Simulation summary

Compound  Space group  Functional  Remark  Cell volume per atom [Å3/atom]  measured
CuK$_{2}$F$_{4}$  I4/mmm  PBEsol  not the ground state  15  volume 15.64 Å³/atom (diffraction)
Ru$_{6}$Ge$_{2}$Si  P-6  LDA  -  14  -